{"formula": "PbCdSSe", "sg": "No. 160", "xc": "PET-OMat-S (machine-learned potential)", "remark": "without LO-TO splitting", "highest zone-center phonon frequency [cm⁻¹]": 198}
{"formula": "TiSnSe4", "sg": "No. 31", "xc": "PBEsol", "density of states within about 0.4 eV of the Fermi level [states/eV per atom]": 0.398}
{"formula": "Sr3SnTi2O9", "sg": "No. 65", "xc": "PBEsol", "formation energy [eV per atom]": -2.94}
{"formula": "Zn4TeO7", "sg": "F-43m", "xc": "SevenNet-l3i5 (machine-learned potential)", "formation energy [eV per atom]": -1.20}
{"formula": "GaS", "case": "sheet", "xc": "PBE", "ionization potential [eV]": 6.03}
{"formula": "SnPtS4", "sg": "No. 164", "xc": "LDA", "mean electron effective mass [electron masses]": 0.39}
{"formula": "InGa2As3", "sg": "P3m1", "xc": "GFN1-xTB (tight binding)", "volume [Å³ per atom]": 24.7}
{"formula": "Fe3PdB2", "sg": "No. 42", "xc": "PBE", "density of states within about 0.2 eV of the Fermi level [states/eV per atom]": 0.503, "spin polarisation near the Fermi level [%]": -20.34, "largest spin moment on one atom [μB]": 2.358}
{"formula": "LaY", "sg": "P63/mmc", "case": "at 4 GPa", "xc": "PET-MAD-S 1.6 (machine-learned potential)", "volume [Å³ per atom]": 31.7}
{"formula": "CaCO3", "sg": "No. 62", "xc": "HSE06@PBE", "calculated band gap [eV]": 7.02}
{"formula": "rutile-type CoF2", "experiment": "ordered moment = 2.57 μB (rutile, powder, for Co, neutron diffraction)", "xc": "r²SCAN", "remark": "not the ground state", "largest spin moment on one atom [μB]": 2.781}
{"formula": "4H-GeC", "sg": "No. 186", "case": "started as P63mc (form 2)", "xc": "r²SCAN", "density [g/cm³]": 5.904, "mean distance to the nearest neighbour [Å]": 1.976, "lattice constant a [Å]": 3.225, "lattice constant c [Å]": 10.57, "shortest distance from Ge to another atom [Å]": 1.975}
{"formula": "cubic perovskite KTaO3", "case": "+1.6% biaxial strain in the (001) plane", "experiment": "unstrained KTaO3 (Pm-3m): smallest direct gap = 4.35 eV (single crystal, spectroscopic ellipsometry)", "xc": "GW (G0W0 from LDA)", "calculated smallest direct gap [eV]": 4.177}
{"formula": "Pb2HfTiS6", "sg": "No. 25", "xc": "SevenNet-0 (machine-learned potential)", "remark": "doubtful: it relaxed to a cell whose proportions differ from the given one's by over 8%", "formation energy [eV per atom]": -0.98}
{"formula": "AlB5N6", "sg": "No. 155", "case": "-1.6% uniaxial strain along [11-20]", "xc": "PBE+D3(BJ)", "lattice constant a [Å]": 4.513, "lattice constant c [Å]": 19.53, "density [g/cm³]": 2.409, "mean distance to the nearest neighbour [Å]": 1.476, "shortest distance from B to its first shell of neighbours [Å]": 1.412, "longest distance from B to its first shell of neighbours [Å]": 1.506}
{"formula": "D022 VNi3", "case": "at 4 GPa", "xc": "revTPSS", "density of states within about 0.2 eV of the Fermi level [states/eV per atom]": 0.667, "mean Fermi velocity [10⁵ m/s]": 2.728}
{"formula": "Rb3Cl2Br", "sg": "No. 187", "xc": "GW (G0W0 from LDA)", "calculated smallest direct gap [eV]": 6.771}
{"formula": "Na6AsPS4Se4", "sg": "No. 1", "case": "-1% biaxial strain in the (001) plane", "xc": "HSE06@PBE", "calculated band gap [eV]": 1.93}
{"formula": "AlCl3", "sg": "No. 12", "xc": "HSE06@PBE", "calculated band gap [eV]": 6.60}
{"formula": "VW2NbS8", "sg": "No. 25", "case": "+1.5% biaxial strain in the (010) plane, other dimensions held", "xc": "PBE+D3(BJ)", "remark": "doubtful", "density of states within about 0.4 eV of the Fermi level [states/eV per atom]": 0.436, "spin polarisation near the Fermi level [%]": -4.03, "largest spin moment on one atom [μB]": 0.224}
{"formula": "BaCdBiF", "sg": "No. 129", "xc": "HSE06@PBE", "calculated band gap [eV]": 0.72}
{"formula": "Cs3InI3Br3", "sg": "R3m", "case": "at 1 GPa", "xc": "PBEsol", "calculated band gap [eV]": 2.19}
{"formula": "PbSrHfZrO6", "sg": "No. 216", "xc": "PBE", "volume [Å³ per atom]": 14.5}
{"formula": "α-GaAsO4", "case": "+3% biaxial strain in the (11-20) plane, other dimensions held", "xc": "PBE", "remark": "doubtful", "hole mass (harmonic mean over directions) [m_e]": 3.528}